Calculated properties

orthorhombic ScNi₅ (Cmmm, no. 65) / SCAN / net magnetic moment μ: 0.35 μB per atom
rhombohedral Mn₂GaB₆ (R3̄m, no. 166) / HSE / net magnetic moment μ: 0.92 μB per atom
monoclinic Mg₂VO₃ (C2/m, no. 12) / vdW-DF-cx+U / net magnetic moment μ: 0.00 μB per atom
RuCo5 (P-62m) / r²SCAN / net magnetic moment μ: 1.68 μB per atom
monoclinic CeZrPd₂Sb₂ (C2/m, no. 12), +3% uniaxial strain along [11-20] / HSE / net magnetic moment μ: 0.01 μB per atom
tetragonal V₂FePd₅ (I4/mmm, no. 139), on the lattice of Co2FePd5 / r²SCAN / net magnetic moment μ: 0.51 μB per atom
Ru2Co (P63/mmc), on the lattice of Fe2Co / r²SCAN / net magnetic moment μ: 0.63 μB per atom
hexagonal CrSnO₂ (P6₃/mmc, no. 194), -0.75% biaxial strain in the (11-20) plane / TASK / net magnetic moment μ: 0.75 μB per atom
D03 Fe₃Ge / r²SCAN / net magnetic moment μ: 1.79 μB per atom; vs observed: saturation moment per atom = 1.323 μB (saturation magnetisation)
cubic Ni₇Ge (Fm3̄m, no. 225), +2.4% biaxial strain in the (001) plane / MS1 / net magnetic moment μ: 0.49 μB per atom
hexagonal Mn₃N (P6₃22, no. 182) / HSE (remark: not the ground state) / net magnetic moment μ: 3.01 μB per atom
tetragonal MnNb₂Rh₃ (P4/mmm, no. 123) / DFT-LDA (remark: not the ground state) / net magnetic moment μ: 0.68 μB per atom
trigonal SrRuTeO₆ (P312, no. 149), -2.4% uniaxial strain along [0001] / GGA-PBEsol / net magnetic moment μ: 0.22 μB per atom
tetragonal Cs₂NiF₅ (P4/mmm, no. 123) / GGA-PBEsol / net magnetic moment μ: 0.00 μB per atom
orthorhombic BaMo₂O₄ (Imma, no. 74) / PBEsol+SOC / net magnetic moment μ: 0.00 μB per atom
orthorhombic FeCo₂NiB₂ (Fmm2, no. 42) / rMS-RPBEl / net magnetic moment μ: 0.90 μB per atom
wolframite-type nickel(II) molybdate, -3% biaxial strain in the (001) plane / PBEsol+SOC (remark: not the ground state) / net magnetic moment μ: 0.33 μB per atom
monoclinic Co₃Ag₂Cu (C2/m, no. 12), on the lattice of Co3Ag2Al / BEEF-vdW / net magnetic moment μ: 0.85 μB per atom
orthorhombic Co₅Ti (Amm2, no. 38) / DFT-LDA / net magnetic moment μ: 0.77 μB per atom
Eu2GaAl (R3m) / HISS / net magnetic moment μ: 3.83 μB per atom
tetragonal Fr₂MnI₂Cl₄ (I4/mmm, no. 139), +1% biaxial strain in the (001) plane, other dimensions held / GGA-PBEsol / net magnetic moment μ: 0.33 μB per atom
ScTiCo2 (I4/mmm) / GGA-PBEsol / net magnetic moment μ: 0.23 μB per atom
hexagonal CePdBi (P6₃/mmc, no. 194) / GGA-PBEsol / net magnetic moment μ: 0.33 μB per atom
FeBe3 (P4/mmm), -0.8% uniaxial strain along [110] / r²SCAN (remark: not the ground state) / net magnetic moment μ: 0.00 μB per atom
tetragonal Fe₂IrAl₃ (P4/mmm, no. 123) / DFT-LDA / net magnetic moment μ: 0.17 μB per atom
hexagonal cobalt monoboride (P6₃/mmc, no. 194), on the lattice of IrB / DFT-LDA (remark: doubtful) / net magnetic moment μ: 0.00 μB per atom
tetragonal MnZnTe₂ (P4̄m2, no. 115) / r²SCAN / net magnetic moment μ: 0.00 μB per atom
monoclinic NaCrTiS₄ (Cm, no. 8) / PBEsol+SOC / net magnetic moment μ: 0.43 μB per atom
tetragonal ScCuMnGe₂ (I4̄m2, no. 119), on the lattice of YCuMnGe2 / HSE / net magnetic moment μ: 0.80 μB per atom
Cu3Au-type Pt₃Ni / r2SCAN+rVV10 (remark: doubtful: the run may have ended in a false, metastable or unconverged electronic or spin state) / net magnetic moment μ: 0.43 μB per atom
tetragonal Zn₃CoN (P4/mmm, no. 123) / GGA-PBEsol / net magnetic moment μ: 0.12 μB per atom
Cu3Au-type VPt₃, -2% uniaxial strain along [111] / HSE (remark: doubtful) / net magnetic moment μ: 0.33 μB per atom; vs observed: unstrained VPt3 (Pm-3m): saturation moment per atom = 0.025 μB (4.2 K, high-field magnetization to 150 kOe)